DFT results

| Crystal | Symmetry | Case | experiment | Method | Average volume per atom [Å^3/atom] |
|---|---|---|---|---|---|
| Pt2NiCuAl6 | P3m1 | - | - | MACE-MPA-0 (machine-learned potential) | 15.2 |
| Ge2Pb2SSe3 | I4/mmm | pressure: 4 GPa | - | PET-OMat-S (machine-learned potential) | 24.4 |
| SrPd5Ga2 intermetallic | Immm | +2.4% isotropic strain within the (100) plane | - | r²SCAN | 18.2 |
| GeSn3W2 | Cm | - | - | PET-OMAD-S (machine-learned potential) | 18.1 |
| indium antimonide-I | - | +0.8% isotropic strain within the (110) plane | unstrained InSb (F-43m): volume 33.98 Å³/atom (diffraction) | DFT-LDA | 34.0 |
| AgAlS2 (silver aluminum sulfide) | R3m | - | AgAlS2 (P3m1): volume 18.14 Å³/atom (diffraction) | GGA-PBEsol | 18.0 |
| Ti3Pd2PtIn3 intermetallic | P-62m | - | - | MACE-MPA-0 (machine-learned potential) | 17.9 |
| Ti2Ag3 intermetallic | Cmcm | - | - | r²SCAN | 17.0 |
| AsS (arsenic monosulfide) | C2/c | - | volume 25.38 Å³/atom (diffraction) | rev-vdW-DF2 | 24.5 |
| hexagonal SrNiO3 | P63/mmc | at 9 GPa | - | rev-vdW-DF2 | 11.1 |
| CoRh2Se2Te2 | Imma | - | - | GGA-PBEsol | 19.9 |
| barium arsenide (BaAs3) | C2/m | [001] axis strained uniaxially by +2% | - | GGA-PBEsol | 26.9 |
| barium lanthanum ruthenium oxide (Ba2LaRuO6) | R-3 | [1-100] axis strained uniaxially by -0.8% | unstrained Ba2LaRuO6 (P-1): volume 15.59 Å³/atom (diffraction) | r²SCAN | 15.7 |
| HfTaIr6 intermetallic | Fm-3m | - | - | r²SCAN | 15.1 |
| CsRbAgP | P21/m | - | - | MACE-MPA-0 (machine-learned potential) | 33.6 |
| In5GaP4Sb2 | Cm | +1.6% biaxial strain in the (001) plane | - | r²SCAN | 28.1 |
| Mo2IrNiSi2 | F-43m | - | - | PET-OMat-S (machine-learned potential) | 15.6 |
| TiV3Mn8 | P-4m2 | - | - | r²SCAN | 11.8 |
| chalcopyrite cadmium germanium phosphide | I-42d | ordered variant in I-4 | CdGeP2 (I-42d): volume 22.15 Å³/atom (diffraction) | PET-OMAD-S (machine-learned potential) | 22.1 |
| tungsten molybdenum oxide (W3MoO12) | Pmmm | -1.6% isotropic strain within the (010) plane | - | PET-MAD-S 1.6 (machine-learned potential) | 13.4 |
| Al6Co2IrRh2Ru | Pmm2 | - | - | HSEsol | 12.3 |
| Ti5Nb intermetallic | Amm2 | [001] axis strained uniaxially by -1% | - | r²SCAN | 17.4 |
| Pb7Se4SnTe4 | Pm | -1.6% isotropic strain within the (010) plane | - | GFN1-xTB (tight binding) | 26.8 |
| Cd3SeTe2 | C2/c | - | - | MACE-MPA-0 (machine-learned potential) | 27.8 |
| As2Se3 (arsenic triselenide) | C2/m | pressure: 3 GPa | As2Se3 (C2/m) at ambient pressure: volume 23.13 Å³/atom (diffraction) | rev-vdW-DF2 | 22.1 |
| CoNiCuAl2 intermetallic | P3m1 | - | - | GGA-PBEsol | 12.9 |
| Al3InPSb3 | Pmm2 | - | - | SOGGA11 | 28.2 |
| lead cadmium sulfide (PbCd3S4) | Pm | +0.75% isotropic strain within the (001) plane | - | LAK | 28.9 |
| barium cobalt rhodium phosphide (BaCoRhP2) | I-4m2 | - | - | PET-OMat-S (machine-learned potential) | 19.2 |
| tantalum cobalt silicide (TaCoSi) | F-43m | - | - | r²SCAN | 14.6 |
| GeSe2 (germanium diselenide) | I-42d | pressure: 4 GPa | - | r²SCAN | 24.2 |
| CuSO4 (copper sulfate) | I-4 | - | CuSO4 (Pnma): volume 11.27 Å³/atom (100 K, diffraction) | AM05 | 13.0 |